Calculated properties

Task: estimate the SevenNet-l3i5 (machine-learned potential) result for Fe2Co2Ni (R3m) (-1.5% uniaxial strain along [11-20]).
Answer: strain energy per atom 2.061 meV/atom and uniaxial normal stress (compression negative) -4.062 GPa

Q: What does PBE give for cadmium monoantimonide (CdSb) (Pbca) ((010) biaxial strain, ε = -3%) (remark: doubtful)?
A: The strain energy per atom is 10.93 meV/atom.

Task: estimate the PET-MAD-S 1.6 (machine-learned potential) result for ordered Al₀.₈Ga₀.₂N (R3m) ((0001) biaxial strain, ε = +0.8%).
Answer: strain energy per atom 1.916 meV/atom and avg. in-plane stress (+ = tension) 3.680 GPa

Q: What does PBEsol give for ordered W₀.₅Mo₀.₅Te₂ (P2₁/m) ([100] axis strained uniaxially by +3%)?
A: The electronic DOS in a window of about ±0.4 eV centered on the Fermi energy is 0.371 states/eV per atom.

Q: What does MACE-MPA-0 (machine-learned potential) give for hexagonal hafnium diboride ([0001] axis strained uniaxially by +1.6%)?
A: The lowest optical-branch frequency at the BZ center (negative for an imaginary mode) is 352.9 cm-1.

Task: estimate the PBE result for HfZrTi₂O₈ (Pm) ((001) biaxial strain, ε = +2%).
Answer: strain energy per atom 8.039 meV/atom and avg. in-plane stress (+ = tension) 5.618 GPa

Q: What does r²SCAN give for TiNb4Ru5 (P4/mmm)?
A: The formation enthalpy is -0.36 eV atom⁻¹.

Task: estimate the r²SCAN result for Ca₂TiZrO₆ (P4/mmm).
Answer: a 5.625 angstrom, lattice constant c 4.014 angstrom, mass per unit volume 4.121 g cm⁻³, ⟨dNN⟩ 2.127 angstrom, minimum first-shell coordination distance d_min of Zr 2.007 angstrom and longest Zr–X distance (X = first-shell neighbor) 2.052 angstrom

Q: What does LDA give for GaAl₅Sb₆ (P3m1)?
A: The hole effective mass mh* harmonically averaged over directions is 0.152 m_0.

Task: estimate the HSEsol result for ZrTa₂SnS₈ (P2).
Answer: theoretical bandgap 0.00 eV

Task: estimate the PBEsol result for T1-phase NaNbO3 (Cmcm).
Answer: theoretical bandgap 1.80 eV
As measured, NaNbO3 (Pbcm) has a band gap of 3.28 eV (approximate).

Q: What does RPBE give for Pb₂HfTiO₆ (Amm2) (remark: doubtful: it includes the strain energy of another functional's geometry)?
A: The formation enthalpy is -2.22 eV atom⁻¹.

Task: estimate the PET-MAD-S 1.6 (machine-learned potential) result for TaN (P-6m2) (on the lattice of WN) (remark: without LO-TO splitting).
Answer: highest-frequency Γ mode without LO–TO splitting 559 cm-1

Task: estimate the LDA result for K₂TaNbO₆ (P4/mmm) (pressure: 15 GPa).
Answer: theoretical bandgap 1.60 eV
Experimentally, KTa0.5Nb0.5O3 (alloy) at ambient pressure has a band gap of 3.6 eV.

Task: estimate the WC result for spinel cadmium aluminum sulfide (Fd-3m).
Answer: hole effective mass mh* harmonically averaged over directions 0.647 m_0

Q: What does rev-vdW-DF2 give for HgSnS₂ (P-6m2)?
A: The mass per unit volume is 4.988 g cm⁻³, the ⟨dNN⟩ is 2.572 angstrom, the a is 4.128 angstrom, the lattice constant c is 17.30 angstrom and the ⟨dNN⟩ (Hg site, 3-fold coordination) is 2.448 angstrom.

Task: estimate the PBE result for wurtzite zinc monosulfide (P6₃mc) ((0001) biaxial strain, ε = -1.5%).
Answer: atomic volume 19.8 Å3/atom
When unstrained ZnS (P63mc) is measured, the volume is 19.81 Å³/atom (diffraction).

Q: What does PBEsol give for monoclinic GaAlO3 (C2/m) (-3% biaxial strain in the (001) plane)?
A: The longest O–X distance (X = first-shell neighbor) is 2.026 angstrom and the ε⊥ (normal to the (001) plane) is 2.093 %.

Q: What does optB88-vdW give for LaPdInO₄ (I4mm) (remark: doubtful)?
A: The electronic DOS in a window of about ±0.2 eV centered on the Fermi energy is 0.105 states/eV per atom.

Q: What does PBEsol give for Ge6Sn2Se7Te (Pm) (+3% biaxial strain in the (001) plane, other dimensions held)?
A: The strain energy per atom is 14.80 meV/atom and the avg. in-plane stress (+ = tension) is 2.941 GPa.

Q: What does GW (G0W0@PBEsol) give for rock salt lithium chloride ((110) biaxial strain, ε = +4.5%)?
A: The theoretical minimum direct energy gap is 8.395 eV.
In the lab, unstrained LiCl (rock salt, Fm-3m) shows a band gap of 9.4 eV (mostly low-temperature values).

Q: What does LDA give for AgCu₅Sn₂ (Pm) ((001) biaxial strain, ε = -0.5%)?
A: The atomic volume is 14.1 Å3/atom.

Q: What does PBE+U give for ZrSi₃O₈ (P3m1)?
A: The theoretical bandgap is 4.78 eV.

Task: estimate the PBEsol result for a sheet of WMoSe4.
Answer: formation enthalpy -0.65 eV atom⁻¹

Task: estimate the r2SCAN+D4 result for Cs₂Tl₂Br₃Cl₃ (Fmm2) ([010] axis strained uniaxially by +0.8%).
Answer: theoretical minimum direct energy gap 1.533 eV

Q: What does PET-MAD-S 1.6 (machine-learned potential) give for Li₄InGe (P-6m2) (remark: without LO-TO splitting)?
A: The highest-frequency Γ mode without LO–TO splitting is 391 cm-1.

Task: estimate the SevenNet-l3i5 (machine-learned potential) result for SnSi₅C₆ (Cm) ([001] axis strained uniaxially by -0.75%).
Answer: atomic volume 11.3 Å3/atom

Task: estimate the rVV10 result for GaB₂N₂Sb (Cm).
Answer: electronic DOS in a window of about ±0.2 eV centered on the Fermi energy 0.300 states/eV per atom

Q: What does PBEsol give for SiGe5N8 (Pm) (-1.2% biaxial strain in the (001) plane)?
A: The theoretical bandgap is 2.47 eV.

Task: estimate the PBE result for BaLa₃Sb₃S (P-6m2).
Answer: mass per unit volume 4.926 g cm⁻³, ⟨dNN⟩ 3.060 angstrom, a 5.515 angstrom, lattice constant c 12.18 angstrom and average distance from the Sb site to its first coordination shell 3.216 angstrom

Task: estimate the rev-vdW-DF2 result for a sheet of HfZrBi2ICl.
Answer: electronic DOS in a window of about ±0.2 eV centered on the Fermi energy 0.522 states/eV per atom

Q: What does PET-OMat-S (machine-learned potential) give for MgVPCl (P4/mmm)?
A: The GH is 41.44 GPa, the Hill-averaged Young's modulus is 103.5 GPa and the largest normal-mode wavenumber at the simulation cell's Brillouin-zone center is 307.1 cm-1.